Simulation summary

compound	space group	case	functional	remark	result	lab value
rhombohedral RbLaSe2	R-3m	-	PET-OMAD-S (machine-learned potential)	-	volume 33.2 Å³ per atom	volume = 33.60 Å³/atom (153 K, diffraction)
tetragonal Cu5PtNi2	I4/mmm	-	r²SCAN	-	volume 11.7 Å³ per atom	-
monoclinic SiGe5N8	Pm	under +3.6% shear between [001] and [010]	HSE06	-	calculated smallest direct gap 4.219 eV; energy relative to the unstrained cell 3.885 meV/atom; shear stress 2.901 GPa	-
orthorhombic Ba2SrO3	Immm	Imm2 configuration	HSE06	-	volume 19.8 Å³ per atom	-
tetragonal CrHfF6	I4/mmm	collinear AFM, moments changing sign from one (110) plane to the next	SCAN+rVV10	doubtful: it includes the strain energy of another functional's geometry	energy relative to the ferromagnetic start -6.71 meV per Cr atom	-
monoclinic Cd5Hg2STe6	Cm	biaxially strained by -1.2% in the (001) plane	GW (G₀W₀@r2SCAN)	-	calculated band gap 0.95 eV	-
hexagonal FeCo3Ni3	P63/m	under biaxial strain of -3.6% in the (0001) plane, other dimensions fixed	rVV10	-	net magnetic moment 1.29 μB per atom	-
rhombohedral Sc2Se2Te	R3m	-	r2SCAN+rVV10	-	formation energy -1.74 eV per atom	-